Computed values

PBEsol predicts that Lu2Ni2GeSi in P-6m2, hexagonal has a D_calc of 9.654 g cm⁻³, an average distance from each atom to its closest neighbor of 2.539 angstrom, a unit-cell edge length a of 4.092 angstrom, a c of 6.739 angstrom and a ⟨dNN⟩ (Lu site, 12-fold coordination) of 2.902 angstrom. r2SCAN predicts that epsilon-FeSi-type NiSi (-2% biaxial strain in the (001) plane) (remark: without LO-TO splitting) has a highest-frequency Γ mode without LO–TO splitting of 401 cm^-1. As measured, NiSi (Pnma) has a highest zone-centre phonon of 398 cm⁻¹ (film, Raman scattering at room temperature). r2SCAN-L predicts that MnP-type WP (+1% biaxial strain in the (010) plane) has an average volume per atom of 14.9 Å³ per atom. Experimentally, unstrained WP (Pnma) has a volume of 14.39 Å³/atom (diffraction). PBEsol gives intermetallic Pd2Ni in I4/mmm, tetragonal a lowest optical-branch frequency at the BZ center (negative for an imaginary mode) of 132.2 cm^-1. PBEsol gives SnGe8Pb3 in Pmm2, orthorhombic (at 0.5 GPa) a near-Fermi-level density of states (DOS, window half-width ≈ 0.4 eV) of 0.175 states/eV per atom. SevenNet-l3i5 (machine-learned potential) gives YTlGeCl6 in P312, trigonal (remark: without LO-TO splitting) a highest-frequency Γ mode without LO–TO splitting of 243 cm^-1. PBEsol predicts that Hf2TiN3 in I4/mmm has a near-Fermi-level density of states (DOS, window half-width ≈ 0.2 eV) of 0.329 states/eV per atom, a polarization-averaged intraband plasma energy of 7.166 eV, a basal-plane Drude plasma energy ħω_p of 8.247 eV, a c-axis Drude plasma frequency of 4.248 eV, a (ρλ)_avg over directions of 7.945 10⁻¹⁶ Ω m² and a product of resistivity and electron mean free path in the ab plane of 6.210 10⁻¹⁶ Ω m². HSE06 predicts that BaMg4Ga2Al in P4/mmm (remark: without LO-TO splitting) has a highest-frequency Γ mode without LO–TO splitting of 288 cm^-1.